Computed values

Formula, Symmetry, Case, measured, Functional, Remark, Result
GaSeF, No. 12, -, -, r2SCAN+D3(BJ), -, energy of formation -1.57 eV per atom
CsSnTe2S, P1, -, -, r²SCAN, -, volume 39.8 Å³ per atom
CrMoV2, No. 225, +0.75% uniaxial strain along [110], -, MACE-MPA-0 (machine-learned potential), -, volume 13.5 Å³ per atom
Rb2HfBr6, I4/m, -, -, GGA-PBEsol, -, shear modulus (Hill average) 4.62 GPa; Young's modulus (Hill average) 12.22 GPa; elastic constant C11 21.49 GPa; elastic constant C12 5.24 GPa; elastic constant C13 9.08 GPa
CdMgTeS, No. 6, -, -, B1WC, -, volume 28.2 Å³ per atom
CsSbSe2, No. 160, -, -, GGA-PBEsol, without LO-TO splitting, top optical phonon 175 cm⁻¹
LiAgRh4, No. 47, +2.4% shear strain between [010] and [001], -, GGA-PBEsol, without LO-TO splitting, top optical phonon 531 cm⁻¹
Sn4CoMnCr6, No. 107, -, -, GGA-PBEsol, doubtful, density of states within about 0.4 eV of the Fermi level 1.065 states/eV per atom; largest spin moment on one atom 1.874 μB; energy of mixing from Cr3MnSn2 and Cr3CoSn2 in the P4mm structure -3.120 meV/atom; spin polarisation near the Fermi level 12.51 %
Rb2PoBr6, No. 87, -, -, SG4, -, mean electron mass 0.58 electron masses
RhPt, I41/amd, -, -, WC, -, calculated band gap 0.00 eV
PdAgTa, No. 40, -, -, HSE, -, density of states within about 0.4 eV of the Fermi level 0.328 states/eV per atom; shear modulus (Hill average) 41.06 GPa; Young's modulus (Hill average) 114.9 GPa; highest zone-centre vibration of the computed cell 198.1 cm⁻¹; Poisson's ratio (Hill average) 0.400; longitudinal speed of sound in a polycrystal 4.269 km/s
Sc2GaP, Cmcm, -, -, rev-vdW-DF2, doubtful: it includes the strain energy of another functional's geometry, energy of formation -1.09 eV per atom
Al2GaIn3P6, No. 25, -, -, mBEEF, doubtful: it includes the strain energy of another functional's geometry, energy of formation -0.47 eV per atom
CdZnSSe, No. 26, -, -, r²SCAN, -, lowest optical phonon at the zone centre (negative if imaginary) 44.84 cm⁻¹; mean electronic relative permittivity 5.879; long-wavelength refractive index (mean over directions) 2.425
Cs3BS2O, No. 6, -, -, LDA, doubtful: the cell and its end members may not have kept one structure, energy of mixing from Cs3BO3 and Cs3BS3 in the P63/m structure 10.33 meV/atom
chalcopyrite MgSiAs2, -, -3% biaxial strain in the (001) plane, unstrained MgSiAs2 (I-42d): band gap = 1.83 eV, B3PW91, -, "calculated smallest direct gap 2.586 eV; energy relative to the unstrained cell 11.20 meV/atom; mean in-plane stress, positive in tension -2.601 GPa"
Hg4ZnSTe4, No. 44, -, -, PET-MAD-S 1.6 (machine-learned potential), -, energy of formation -0.29 eV per atom
GaK2H5, No. 123, -, -, HSE, -, calculated band gap 2.05 eV
Cu4RhCa, No. 216, -, -, PET-MAD-S 1.6 (machine-learned potential), -, energy of formation -0.11 eV per atom
MgAg2SnSe4, P-42m, on the lattice of MgAg2SnS4, -, SevenNet-l3i5 (machine-learned potential), -, lowest optical phonon at the zone centre (negative if imaginary) -41.21 cm⁻¹
Ir3V2, No. 71, at 12 GPa, -, r²SCAN, -, volume 13.3 Å³ per atom
ordered Sn0.25Ge0.75O2, No. 65, -, -, GGA-PBEsol, -, volume 10.1 Å³ per atom
CuNiSr2Sb2, No. 187, +1.2% biaxial strain in the (0001) plane, -, r²SCAN, -, calculated band gap 0.00 eV
AlGa3P3Sb, No. 160, -, -, GFN1-xTB (tight binding), -, volume 23.4 Å³ per atom
In2CuLaSi, No. 44, -, -, r²SCAN, -, lowest optical phonon at the zone centre (negative if imaginary) -46.65 cm⁻¹
FrAlO2, Fd-3m, -, -, HSE, doubtful, hole mass (harmonic mean over directions) 1.599 m_e
ZnNiLa2C, No. 123, -, -, optB86b-vdW, -, volume 20.8 Å³ per atom
TiSi5C6, P3m1, -, -, r²SCAN, -, mean electron mass 0.51 electron masses
HfTaWMo, Cmm2, -, -, HSE, -, density of states within about 0.2 eV of the Fermi level 0.742 states/eV per atom; mean Fermi velocity 5.286 10⁵ m/s
Ti3Ge, No. 221, -, -, GGA-PBEsol, -, "elastic constant C44 95.59 GPa; Drude plasma energy (mean over directions) 3.781 eV; resistivity times mean free path, ρλ (mean over directions) 10.59 10⁻¹⁶ Ω m²; Poisson's ratio (Hill average) 0.344"
SnGdN, No. 129, at 2 GPa, -, r²SCAN, -, density of states within about 0.2 eV of the Fermi level 0.456 states/eV per atom; spin polarisation near the Fermi level 26.50 %; largest spin moment on one atom 6.867 μB
Zn2SnCdTe4, No. 82, +1.5% uniaxial strain along [001], -, evGW@r2SCAN, -, calculated band gap 1.21 eV